DFT results

compound & symmetry & case & theory & remark & result & experimental value \\
\hline
hexagonal YOs$_{2}$ & P6$_{3}$/mmc & on the lattice of ZrOs2 & DFT (PBE) & - & computed E$_{gap}$ 0.00 eV & unstrained YOs2 (P63/mmc): band gap 0 eV (a metal, no gap) \\
NbCuRhAl & P4mm & - & DFT (r2SCAN) & - & computed E$_{gap}$ 0.00 eV & - \\
tetragonal Ti$_{2}$CuAl & P4/mmm & - & PET-OMat-S (machine-learned potential) & - & elastic constant C$_{44}$ 83.19 GPa; polycrystalline Poisson's ratio ν (Hill average) 0.316; isotropic aggregate V$_{P}$ 5.956 km s⁻¹; transverse sound velocity v$_{t}$ of the polycrystalline aggregate 3.091 km s⁻¹; Debye temperature from elastic wave velocities 415.2 K & - \\
cubic rubidium sulphide & - & at 6 GPa & hybrid DFT (HSE06) & - & computed minimum direct energy gap 4.146 eV & - \\
wurtzite zinc(II) oxide & - & +2.25% uniaxial strain along [0001] & MACE-MPA-0 (machine-learned potential) & without LO-TO splitting & highest phonon wavenumber at q = 0 (without LO–TO splitting) 499 cm⁻¹ & ZnO (P63mc): highest zone-centre phonon 552 cm⁻¹ (the silent B1 mode, at 10 K, by inelastic neutron scattering, on a single crystal) \\
KZnAs & P63/mmc & +1.5% uniaxial strain along [0001], other dimensions held & DFT (PBEsol) & - & computed E$_{gap}$ 0.34 eV & - \\
tetragonal HfCo$_{2}$Si$_{2}$ & I4/mmm & - & PET-OMAD-S (machine-learned potential) & - & polycrystalline shear modulus in the Voigt-Reuss-Hill approximation 103.6 GPa; Hill-averaged Young's modulus 262.7 GPa; elastic constant C$_{11}$ 291.5 GPa; elastic constant C$_{12}$ 138.7 GPa; elastic constant C$_{13}$ 129.3 GPa; elastic constant C$_{33}$ 323.5 GPa & - \\
tetragonal rutile stannic oxide & - & +1.5% biaxial strain in the (001) plane & PBE+D3 & - & computed E$_{gap}$ 0.66 eV & SnO2 (P42/mnm): band gap 3.5 eV (n-type electrode) \\
antifluorite Li2S & Fm-3m & - & DFT (PBE) & - & min. optical phonon freq. at Γ (imag. as negative) 321.2 cm⁻¹ & - \\
alpha-lanthanum dicarbide & - & - & PET-OMat-S (machine-learned potential) & - & atomic volume 17.1 Å³ per atom & volume 16.95 Å³/atom (diffraction) \\
2H-tin(IV) sulfide & - & +1.6% biaxial strain in the (0001) plane & PBE+D3(BJ) & - & atomic volume 22.9 Å³ per atom & - \\
CABB double perovskite & - & at 6 GPa & DFT (PBEsol) & - & min. optical phonon freq. at Γ (imag. as negative) -35.11 cm⁻¹ & - \\